DFT results

When Sb2Te3 [C2/c, no. 15] (under an applied pressure of 2 GPa) is calculated with PBE+D3(BJ) (remark: doubtful), the density of states within about 0.2 eV of the Fermi level is 0.388 states/eV per atom and the enthalpy relative to the R-3m structure is 84.13 meV/atom.
We ran PBE0@PBE on aphthitalite (K3NaS2O8) (under an applied pressure of 10 GPa) and found that its theoretical smallest direct gap is 9.407 eV.
When Cd4SeTe3 [Pmm2, no. 25] (-4.5% biaxial (100) strain at constant perpendicular cell length) is calculated with DFT (PBEsol), the electron effective mass is 0.06 m_e.
We ran DFT (PBE) on SiGe [P63/mmc] and found that its density is 4.561 g/cm³, its mean distance to the nearest neighbour is 2.639 Å, its lattice constant a is 3.811 Å, its lattice constant c is 5.831 Å and its shortest distance from Si to another atom is 2.639 Å.
We ran rev-vdW-DF2 on CdSn3Cu2O6 [P4mm, no. 99] and found that its lattice constant a is 3.882 Å, its lattice constant c is 11.99 Å, its density is 6.357 g/cm³ and its mean distance to the nearest neighbour is 2.108 Å.
When Ta2AsP [P-6m2, no. 187] ([11-20] axis strained uniaxially by +3%) is calculated with LDA (VWN), the density of states within about 0.2 eV of the Fermi level is 0.161 states/eV per atom.
We ran revPBE on ilmenite-type LiNbO3 [R-3, no. 148] and found that its volume is 11.9 Å³/atom. Experimentally, LiNbO3 (R-3) has a volume of 11.26 Å³/atom (diffraction).
When a 2D sheet of B2PN (strained -3% along both in-plane axes) is calculated with r2SCAN meta-GGA, the ionization potential is 4.56 eV.
When Al4PSbAs2 [I-4, no. 82] ((110)-plane biaxial strain: +2.4%) is calculated with r2SCAN meta-GGA, the hole mass (harmonic mean over directions) is 0.262 m_e, the energy relative to the unstrained cell is 12.94 meV/atom and the mean in-plane stress, positive in tension is 3.547 GPa.
When calcite-type VBO3 is calculated with DFT (PBEsol), the density of states within about 0.2 eV of the Fermi level is 0.420 states/eV per atom and the spin polarisation near the Fermi level is 100 %.
When Ba2CuO2Cl [R-3m, no. 166] is calculated with DFT (PBEsol) (remark: without LO-TO splitting), the highest zone-center phonon is 645 cm-1.
When NbWMo2S8 [Imm2, no. 44] is calculated with GFN1-xTB (tight binding) (remark: doubtful: it relaxed to a cell whose proportions differ from the given one's by over 8%), the volume is 17.1 Å³/atom.
When Cs2RbNiF5 [P4/mbm, no. 127] is calculated with PBE+U, the theoretical gap between filled and empty bands at the mesh's k-points, which can be wider than the band gap (0 if under 0.1 eV) is 3.27 eV.
We ran DFT (PBE) on Ga2AsSb [Pmm2] and found that its theoretical band gap is 0.00 eV. In experiments on GaAs0.5Sb0.5 (alloy, F-43m), the band gap is 0.81 eV.
When ScInAl2O6 [R3] is calculated with DFT (PBE), the density is 4.856 g/cm³, the mean distance to the nearest neighbour is 1.944 Å, the lattice constant a is 5.105 Å, the lattice constant c is 14.08 Å and the mean distance from the In site to its 6 nearest neighbours is 2.223 Å.
We ran DFT-LDA on ZnSiO3 [R32, no. 155] (+3.6% uniaxial deformation along [0001], cell otherwise fixed) and found that its electron effective mass is 0.32 m_e.
We ran GW (G0W0@LDA) on WMoSe3Te [P3m1, no. 156] ([1-100] axis strained uniaxially by -2.25%) (remark: doubtful) and found that its theoretical band gap is 0.31 eV.
We ran DFT (PBEsol) on Cs5Cl3Br2 [Cmmm] (+1% uniaxial strain along [010]) and found that its volume is 35.8 Å³/atom.
When MgS [P6_3mc, no. 186] ((11-20)-plane biaxial strain: -2.25%) is calculated with HSE06 hybrid DFT, the theoretical band gap is 4.54 eV.
When Mg2Cd2SeTe3 [Cm, no. 8] (+1.6% uniaxial deformation along [001], cell otherwise fixed) is calculated with r2SCAN meta-GGA, the energy relative to the unstrained cell is 1.367 meV/atom and the uniaxial stress, positive in tension is 0.940 GPa.
We ran PBEsol+D3 on AlN [Fm-3m, no. 225] and found that its theoretical band gap is 4.58 eV. Measurements on AlN (P63mc) find a band gap of 6.1 eV.
When In2GaAl3N6 [P3m1] (at 10 GPa) is calculated with PET-MAD-S 1.6 (machine-learned potential), the volume is 11.6 Å³/atom.
We ran PET-OMAD-S (machine-learned potential) on GeBiInTe4 [P2] and found that its formation energy is -0.11 eV/atom.
We ran DFT (PBEsol) on GeSi3 [P2/m, no. 10] ((001)-plane biaxial strain: +2.4%) and found that its lattice constant a is 6.543 Å, its lattice constant b is 3.971 Å, its lattice constant c is 6.616 Å, its density is 3.031 g/cm³, its mean distance to the nearest neighbour is 2.375 Å and its shortest distance from Ge to its first shell of neighbours is 2.418 Å.